Computed values

formula, symmetry, method, volume [Å3/atom], measured
CaCuF4, I4/mcm, DFT (r2SCAN), 12, volume = 12.43 Å³/atom (diffraction)